formula & symmetry & case & theory & remark & result & observed \\
\hline
MgBe$_2$N$_2$ & P$\bar{3}$m1 & - & DFT (r2SCAN) & - & volume 7.6 Å³ per atom & volume = 7.70 Å³/atom (diffraction) \\
Pt$_3$Ni$_2$Au & P4/mmm & at p = 10 GPa & HISS & - & density of states within about 0.2 eV of the Fermi level 0.302 states/eV per atom; spin polarisation near the Fermi level -22.80 %; largest spin moment on one atom 1.408 μB & - \\
Cs4Mg2Cd2As3P & Fmm2 & - & hybrid DFT (HSE06) & - & density 4.669 g/cm³; mean distance to the nearest neighbour 3.019 Å; lattice constant a 9.223 Å; lattice constant b 9.227 Å; lattice constant c 17.73 Å; mean distance from P to its 4 nearest neighbours 2.698 Å & - \\
InAlSn$_2$ & P4/mmm & - & DFT (LDA) & - & lowest optical phonon at the zone centre (negative if imaginary) 44.91 cm⁻¹ & - \\
RuPt2 & P-3m1 & - & SevenNet-0 (machine-learned potential) & - & volume 15.1 Å³ per atom & - \\
BaMgCu2 & R-3m & - & MACE-MPA-0 (machine-learned potential) & without LO-TO splitting & top optical phonon 264 cm⁻¹ & - \\
CsInCdBr$_6$ & P312 & - & DFT (PBEsol) & doubtful & hole mass (harmonic mean over directions) 2.328 m_e & - \\
La$_2$NiCu & Amm2 & - & MACE-MPA-0 (machine-learned potential) & - & lowest optical phonon at the zone centre (negative if imaginary) 66.88 cm⁻¹ & - \\